{"formula": "D019 Ti₃Sn(101̄0)", "sg": "P6₃/mmc", "case": "15.2 Å thin film", "xc": "rev-vdW-DF2", "mean density of states in a window of roughly ±0.2 eV centred on E_F [states/eV per atom]": 1.359}
{"formula": "NiSnSb(010)", "sg": "Pmn2₁", "case": "10.9 Å thin film", "xc": "r2SCAN+rVV10", "remark": "doubtful", "mean density of states in a window of roughly ±0.2 eV centred on E_F [states/eV per atom]": 0.529}
{"formula": "Hf₂Se", "case": "slab model of the (0001) surface, ~12 Å thick, outermost Hf replaced by Zr", "xc": "HSE06", "mean density of states in a window of roughly ±0.2 eV centred on E_F [states/eV per atom]": 0.909}
{"formula": "Mg₄Ag₃Sn", "sg": "R3̄m", "xc": "PBEsol", "mean density of states in a window of roughly ±0.2 eV centred on E_F [states/eV per atom]": 0.286}
{"formula": "Ta2MoFe", "sg": "Fm-3m", "xc": "PBEsol", "mean density of states in a window of roughly ±0.2 eV centred on E_F [states/eV per atom]": 0.496, "VRH shear modulus G [GPa]": 115.8, "Hill-averaged Young's modulus [GPa]": 300.8, "C11 [GPa]": 460.5, "C12 [GPa]": 142.2, "C44 [GPa]": 93.48}
{"formula": "L12 Ni₃Ge(311)", "sg": "Pm3̄m", "case": "6.4 Å thin film", "xc": "r2SCAN", "mean density of states in a window of roughly ±0.2 eV centred on E_F [states/eV per atom]": 1.065}
{"formula": "Ba₂Pd₆GeAs", "sg": "R3̄m", "xc": "r2SCAN", "mean density of states in a window of roughly ±0.2 eV centred on E_F [states/eV per atom]": 0.410}
{"formula": "Hf₂NiGe₂", "sg": "C2/m", "xc": "BLYP", "mean density of states in a window of roughly ±0.2 eV centred on E_F [states/eV per atom]": 0.511}
{"formula": "β-MoB", "sg": "Cmcm", "xc": "vdW-DF3-opt2", "mean density of states in a window of roughly ±0.2 eV centred on E_F [states/eV per atom]": 0.450, "mean carrier speed at the Fermi energy [10⁵ m/s]": 5.744}
{"formula": "AgInBi", "sg": "F-43m", "case": "(110) surface, 12.0 Å film", "xc": "HSE03", "remark": "doubtful", "mean density of states in a window of roughly ±0.2 eV centred on E_F [states/eV per atom]": 0.493}
{"formula": "Ir₂CoGe₄", "sg": "C2/m", "xc": "HISS+SOC", "mean density of states in a window of roughly ±0.2 eV centred on E_F [states/eV per atom]": 0.298}
{"formula": "TaSiTe", "sg": "P4/nmm", "case": "2D slab, 3-layer", "xc": "optB88-vdW", "mean density of states in a window of roughly ±0.2 eV centred on E_F [states/eV per atom]": 0.422}
{"formula": "HfZrN(112̄0)", "sg": "P3m1", "case": "11.3 Å thin film", "xc": "r2SCAN+SOC", "mean density of states in a window of roughly ±0.2 eV centred on E_F [states/eV per atom]": 0.646}
{"formula": "Ti₄Mo₃(010)", "sg": "Cm", "case": "7.9 Å thin film", "xc": "HSE06", "mean density of states in a window of roughly ±0.2 eV centred on E_F [states/eV per atom]": 0.696}
{"formula": "CoPd3", "sg": "I4/mmm", "xc": "mBEEF", "mean density of states in a window of roughly ±0.2 eV centred on E_F [states/eV per atom]": 0.964, "mean carrier speed at the Fermi energy [10⁵ m/s]": 3.440, "DOS spin polarization near E_F [%]": -63.54, "largest atomic spin magnetic moment [Bohr magnetons]": 2.230, "experiment": "CoPd3 (alloy, Fm-3m): ordered moment 2 μB (for Co, neutron diffuse scattering)"}
{"formula": "Nb₅Fe(100)", "sg": "Cmmm", "case": "4.5 Å thin film", "xc": "r2SCAN", "mean density of states in a window of roughly ±0.2 eV centred on E_F [states/eV per atom]": 1.196, "DOS spin polarization near E_F [%]": 4.17, "largest atomic spin magnetic moment [Bohr magnetons]": 1.541}
{"formula": "FeCo6Ni2", "sg": "Immm", "case": "(010) surface, 11.0 Å film", "xc": "PBEsol", "mean density of states in a window of roughly ±0.2 eV centred on E_F [states/eV per atom]": 1.119, "DOS spin polarization near E_F [%]": -66.20, "largest atomic spin magnetic moment [Bohr magnetons]": 2.491}
{"formula": "BaSr2Cu", "sg": "R-3m", "case": "(11-20) surface, 4.3 Å film", "xc": "MS1", "mean density of states in a window of roughly ±0.2 eV centred on E_F [states/eV per atom]": 1.476}
{"formula": "TaAlB", "sg": "Cmcm", "xc": "HSE06", "mean density of states in a window of roughly ±0.2 eV centred on E_F [states/eV per atom]": 0.257}
{"formula": "MgIrZn₂", "sg": "I4/mmm", "xc": "PBEsol", "mean density of states in a window of roughly ±0.2 eV centred on E_F [states/eV per atom]": 0.351, "mean carrier speed at the Fermi energy [10⁵ m/s]": 7.117, "VRH shear modulus G [GPa]": 55.35, "Hill-averaged Young's modulus [GPa]": 146.4, "C11 [GPa]": 167.9, "C12 [GPa]": 116.7}
{"formula": "GaAl3PSb3", "sg": "R3m", "xc": "PBEsol", "mean density of states in a window of roughly ±0.2 eV centred on E_F [states/eV per atom]": 0.042, "VRH shear modulus G [GPa]": 29.98, "Hill-averaged Young's modulus [GPa]": 76.56, "C11 [GPa]": 98.60, "C12 [GPa]": 36.76, "C13 [GPa]": 32.06}
{"formula": "Mg₂HfZr₃N₆(010)", "sg": "C2/m", "case": "9.5 Å thin film", "xc": "PBEsol", "mean density of states in a window of roughly ±0.2 eV centred on E_F [states/eV per atom]": 0.348}
{"formula": "ZrAl₂Si(100)", "sg": "I4/mmm", "case": "3.8 Å thin film", "xc": "HSE06", "mean density of states in a window of roughly ±0.2 eV centred on E_F [states/eV per atom]": 0.522}
{"formula": "CaMgPd", "case": "(100) film, about 14 Å thick, with Sn for the outermost Mg", "xc": "SG4", "remark": "doubtful", "mean density of states in a window of roughly ±0.2 eV centred on E_F [states/eV per atom]": 0.469}
{"formula": "RuPtNi3Al5", "sg": "P4mm", "xc": "HSE06", "mean density of states in a window of roughly ±0.2 eV centred on E_F [states/eV per atom]": 0.272}
{"formula": "PdZrAs2", "sg": "P4/nmm", "case": "(100) surface, 3.9 Å film", "xc": "r2SCAN+D3(BJ)", "remark": "doubtful", "mean density of states in a window of roughly ±0.2 eV centred on E_F [states/eV per atom]": 0.344}
{"formula": "Mg3Pt7", "sg": "C2/m", "case": "(100) surface, 20.8 Å film", "xc": "HSE06", "mean density of states in a window of roughly ±0.2 eV centred on E_F [states/eV per atom]": 0.480}
{"formula": "Ca₃Pd₂Au(010)", "sg": "Cmmm", "case": "22.2 Å thin film", "xc": "MS-B86bl", "mean density of states in a window of roughly ±0.2 eV centred on E_F [states/eV per atom]": 0.357}
{"formula": "Ni₂AgSi", "case": "slab model of the (110) surface, approximately 8 Å thick, indexed in the ordered unit cell, with Au on the outermost Ag sites", "xc": "SOGGA", "mean density of states in a window of roughly ±0.2 eV centred on E_F [states/eV per atom]": 0.503}
{"formula": "RhPt₈Pd₂(100)", "sg": "C2/m", "case": "20.3 Å thin film", "xc": "HSE06", "mean density of states in a window of roughly ±0.2 eV centred on E_F [states/eV per atom]": 1.120}
{"formula": "AgSeO₃", "sg": "P2₁/m", "case": "2D slab, 2-layer", "xc": "r2SCAN+D3(BJ)", "mean density of states in a window of roughly ±0.2 eV centred on E_F [states/eV per atom]": 0.600}
{"formula": "Co2Pt", "sg": "I41/amd", "case": "(001) surface, 16.4 Å film", "xc": "PBEsol", "mean density of states in a window of roughly ±0.2 eV centred on E_F [states/eV per atom]": 1.214, "largest atomic spin magnetic moment [Bohr magnetons]": 1.961}